Simulation summary

Formula	Symmetry	System	Theory	Cell volume per atom [A^3/atom]	experiment
Na1 Sb1 Zn1	#216	-	BEEF-vdW	26.5	Na1 Sb1 Zn1 (P4/nmm): volume 24.61 Å³/atom (diffraction)
Cu1 Ni2 Sn1	#119	-	r2SCAN meta-GGA	13.0	Cu1 Ni2 Sn1 (Fm-3m): volume 13.05 Å³/atom (diffraction)
SeOF2	P1	-	PET-OMat-S+D3(BJ) (machine-learned potential)	17.7	SeOF2 (Pca21): volume 16.44 Å³/atom (diffraction)
Cd3 Se1 Sn1 Te3	#160	-	HSE06 hybrid DFT	34.4	-
Ba1 Na1 O6 W1 Y1	#216	-	MACE-MPA-0 (machine-learned potential)	14.9	-
Ga1 S2 Sb3 Se2 Te2	#8	-	r²SCAN+D3(BJ)	27.6	-
Cd5SSe3Te	R3m	-1.2% uniaxial strain along [11-20]	DFT (PBEsol)	28.4	-
chalcopyrite ZnSiAs$_{2}$	-	at 0.5 gigapascals	PBEsol+D3	20.8	-